Within HSE06, with r²SCAN's spin-orbit correction, CoScTe (space group F-43m) is found to have a computed photodiode band gap of 1.27 eV. Within r²SCAN+rVV10, BiIn4Se3 (space group I4/mmm) is found to have a V/N of 26.1 Å3/atom. Fe₁₅O₁₆ (space group P1) was studied in r²SCAN+U, where its lowest zone-center optical phonon frequency equals 86 cm⁻¹. InSiTe3 (space group R-3) was studied in DFT (r2SCAN), where its optical dielectric constant calculated with r2SCAN equals 10.85. chalcopyrite GeMgP₂ was studied in DFT (r2SCAN), where its r2SCAN-BTE phonon thermal conductivity at 300 K, maximised over all directions equals 25.86 W/m-K, its r2SCAN-BTE orientationally averaged lattice thermal conductivity at 300 K in the isotopically pure limit equals 24.99 W/m-K, its 4-phonon to total scattering rate ratio for heat-carrying modes (phonon BTE, r2SCAN, 300 K) equals 6.4 %, its phonon mean-free-path at a normalised accumulated thermal conductivity of 0.5 at 300 K (Peierls–Boltzmann equation, r²SCAN) equals 197.0 nm, its κ_L along a at 300 K (BTE, r2SCAN) equals 22.57 W/m-K and its r2SCAN lattice thermal conductivity κ_L in the b direction at 300 K from the phonon Boltzmann equation equals 22.57 W/m-K. Within DFT (r2SCAN), AlGa₂N₃ (space group Imm2) is found to have an optical dielectric constant calculated with r2SCAN of 5.01. Ho2O2S (space group P-3m1) was studied in DFT (r2SCAN) (remark: 4f moments left out), where its total magnetic moment per atom equals 0.00 μ_B/atom. The (100) surface plane of rock-salt CdS (space group Fm3̄m) was studied in r²SCAN+rVV10, where its ionization energy equals 5.40 eV. In experiments on CdS (P63mc), the ionisation energy is 7.21 eV. Within DFT (r2SCAN), the (031) surface plane of Ag₆Ca₃In₅ (space group Immm) (remark: perhaps lowered by a distortion) is found to have a surface energy γ of 0.77 J/m². Within r²SCAN+rVV10, sillimanite (Al₂O₅Si) is found to have a ΔE_f of -3.25 eV/atom. In experiments on it, the formation enthalpy is -2587.8 kJ/mol (sillimanite, 298 K). Within DFT (PBEsol), the (101̄2) surface plane of AlSiSr (space group P6̄m2) is found to have a surface energy γ of 0.98 J/m². Within derived from AMSET without the carriers' screening of phonons (r²SCAN's bands fitted to HSE06's, with spin-orbit coupling), and from the phonons' Boltzmann equation (r²SCAN), ordered Ga₀.₈₇₅Al₀.₁₂₅As (space group F4̄3m) is found to have a p-type zT_max at 600 K with κ_lat extrapolated from 300 K of 0.127. Within the Bethe-Salpeter equation (on r²SCAN's bands), As₂O₁₂SZr₂ (space group Pc) is found to have a BSE binding energy of the lowest singlet exciton of 1.500 eV, an exciton singlet–triplet splitting of 143.6 meV and an E(first non-dark singlet) − E(S_1) of 21 meV. ZnBe2S3 (space group Fdd2) was studied in DFT (r2SCAN) (remark: without LO-TO splitting), where its highest Γ-point phonon frequency equals 606 cm⁻¹. The (010) surface plane of Sc₅SnTe₅ (space group C2/m) was studied in r²SCAN+rVV10, where its surface energy γ equals 0.55 J/m². AsIn₃Te₃ (space group Cm) (temperature: 300) was studied in Boltzmann equation in PET-MAD, on a structure that the potential relaxed and DFT didn't, where its coherence fraction κ_C/κ_L at 300 K (MLIP, BTE) equals 1.49 %, its relative contribution of four-phonon processes to the scattering of heat-carrying modes at 300 K, from the Boltzmann transport equation with a machine-learned potential equals 15.9 %, its MFP below which phonons contribute 50% of κ_lat at 300 K (ML potential, BTE) equals 32.3 nm, its phonon thermal conductivity along a at 300 K from the BTE with MLIP force constants equals 2.37 W/m-K, its b-axis lattice thermal conductivity at 300 K (machine-learned interatomic potential, phonon BTE) equals 3.54 W/m-K and its c-axis lattice thermal conductivity at 300 K from the Boltzmann transport equation with a machine-learned potential equals 2.20 W/m-K. Ga₂Se₆Zn₃ (space group R3) was studied in hybrid DFT (HSE06), where its total magnetic moment per atom equals 0.00 μ_B/atom. CuNiO₂ (space group C2/m) was studied in r²SCAN+U, with HSE06's ε∞, where its static k value equals 10.6. α-O₈V₂Zn₃ was studied in the Bethe-Salpeter equation for an X-ray absorption spectrum (on r²SCAN's bands) (remark: at one of O's 3 sites), where its Bethe–Salpeter O 1s photoabsorption cross section at the lowest-energy peak equals 2.18 Mb. Within r²SCAN+U, Li₄Ni₃O₁₆Sb₂Ti₃ (space group C2/m) is found to have a volumetric mass density of 4.64 g/cm3 and an energy above the convex hull of competing phases of 16 meV atom⁻¹. The (121) surface of Mn4RuAl5 (space group P4/m) was studied in DFT (r2SCAN), where its work function φ equals 4.46 eV. Within DFT (r2SCAN), B-Ta2O5 (space group C2/c) is found to have a computed Kane energy E_P of the lowest direct interband transition of 0.06 eV. Within Boltzmann equation in r²SCAN, Li₂O₄Rb₂Si (space group P1̄) is found to have a wave-like tunneling fraction of the lattice thermal conductivity at 300 K from the Boltzmann transport equation with r2SCAN of 23.00 %, an anisotropy factor κ_lat(max)/κ_lat(min) at T = 300 K from the BTE with the r2SCAN meta-GGA of 1.50, a smallest principal value of the lattice thermal conductivity tensor at 300 K calculated with the r²SCAN functional of 1.02 W/m-K, a mean ratio of phonon line width to phonon frequency at 300 K (DFT-BTE, r2SCAN) of 3.90 % and a mean κ_lat at T = 300 K obtained by solving the phonon Boltzmann equation with r2SCAN force constants of 1.32 W/m-K. Within DFT (PBEsol), Hf4ZrN5 (space group I4/m) is found to have a V/N of 11.5 Å3/atom. CdInSbTe (space group R3m) was studied in r²SCAN+rVV10, where its bulk modulus B equals 44 GPa. L12 FeNi₃ (double counting: fixed, bands: pbesol, kelvin: 600) was studied in PBEsol+DMFT at 600 K with a fixed double counting (remark: sensitive to the assumed scattering), where its DMFT power factor in the paramagnetic state at 600 K equals 11.9 μW/(cm K²). Sr3Ge2As4 (space group P21/c) was studied in hybrid DFT (HSE06), where its N_v*K* (electrons, HSE06) equals 4.3, its HSE06 conduction-band effective mass in the light-mass direction equals 0.40 mₑ, its maximum eigenvalue of the electron effective mass tensor at the HSE06 level equals 3.80 mₑ, its smallest HSE06 direct gap between the first and second conduction bands near the band edge equals 0.00 eV, its assured electron complexity factor (HSE06) equals 3.5 and its assured HSE06 electron DOS effective mass equals 1.56 mₑ. The (110) surface plane of Ga₂SnTe (space group I4̄2d) was studied in r²SCAN+rVV10, where its surface energy γ equals 0.61 J/m². chalcopyrite AgAlS₂ (space group I4̄2d) was studied in HSE06+D3, where its V/N equals 20.5 Å3/atom. As measured, it has a volume of 20.80 Å³/atom (diffraction). Within hybrid DFT (HSE06), CaSiO3 (space group R-3m) is found to have a ΔE_f of -2.88 eV/atom. Measurements on CaSiO3 (P-1) find a formation enthalpy of -3.389 eV/atom (298 K, Kubaschewski's thermochemical tables). beta-N₄Si₃ (space group P6₃/m) was studied in Boltzmann equation in the hybrid HSE06, where its HSE06 coherence fraction κ_C/(κ_P + κ_C) at 300 K equals 0.10 %, its κ_L anisotropy (max/min) at 300 K from the HSE06 phonon BTE equals 2.36, its lattice contribution to the thermal conductivity at 300 K, minimized over direction (Boltzmann equation, HSE06 hybrid functional) equals 137.84 W/m-K, its mean relative phonon linewidth at 300 K (HSE06) equals 0.2 % and its average lattice thermal conductivity at 300 K from the Boltzmann transport equation (HSE06) equals 200.27 W/m-K. Experiment gives it a thermal conductivity of 29 W/(m K) (ceramic, hot-pressed sintered body). AsK₂Na (space group P6₃/mmc) was studied in DFT (r2SCAN), where its V/N equals 32.2 Å3/atom.